Simulation summary

cubic spinel zinc indate by HSE06@PBE => computed smallest direct gap 2.648 eV
NaScMn4As4 (C2/m, no. 12), under biaxial strain of -1% in the (010) plane by DFT-PBEsol => net magnetic moment 0.71 μB per atom
SnSSe (P3m1, no. 156), lattice fixed to that of ZrSSe by DFT (LDA) => computed smallest direct gap 1.217 eV
ZrSn3S8, 2D form, uniaxial strain of -0.75% in the sheet plane, transverse to the shortest primitive vector by DFT-PBE => transverse strain in the plane 0.171 %
CoNi7SiGe7 (Cm, no. 8) by PET-OMat-S (machine-learned potential) => formation energy -0.31 eV per atom
Sn4ZrGe5 (R3m, no. 160) by MACE-MPA-0 (machine-learned potential) => lowest optical phonon at the zone centre (negative if imaginary) 17.85 cm⁻¹
TaMoN2 (P-6m2, no. 187), pressure: 6 GPa by DFT (LDA) => density of states within about 0.2 eV of the Fermi level 0.446 states/eV per atom, mean Fermi velocity 4.901 10⁵ m/s
SrSnO3 (P4/mbm), -0.8% biaxial strain in the (001) plane by rigid-ion Morse (force field) => volume 13.2 Å³ per atom [measured: unstrained SrSnO3 (Pnma): volume = 13.07 Å³/atom (diffraction)]
Sn2SiGe3 (Imm2, no. 44), under biaxial strain of +0.5% in the (001) plane by DFT-PBEsol => longest distance from Ge to its first shell of neighbours 2.628 Å, strain normal to the (001) plane -0.438 %
K2HgZnAs2 (P-6m2) by DFT (LDA) => volume 26.4 Å³ per atom
PdAuAgBi (R-3m, no. 166) by PET-MAD-S 1.6 (machine-learned potential) => volume 19.3 Å³ per atom
HfCoNiSi2 (I-4m2, no. 119), +3.6% shear, axes [001] and [110] by DFT-PBEsol => density of states within about 0.2 eV of the Fermi level 0.700 states/eV per atom, spin polarisation near the Fermi level 4.77 %, largest spin moment on one atom 0.258 μB, energy relative to the unstrained cell 5.771 meV/atom, shear stress 3.901 GPa
FeNiSiO4 (Pnma, no. 62) by PBE+U => formation energy -2.23 eV per atom
Fe2CoNi (Pmm2, no. 25) by DFT-PBE (remark: doubtful: it includes the strain energy of another functional's geometry) => formation energy 0.01 eV per atom
LiCaPb2 (F-43m, no. 216) by RPBE => formation energy -0.27 eV per atom
Ba2SrTi3O9 (Amm2) by DFT-r2SCAN (remark: doubtful: it includes the strain energy of another functional's geometry) => formation energy -3.46 eV per atom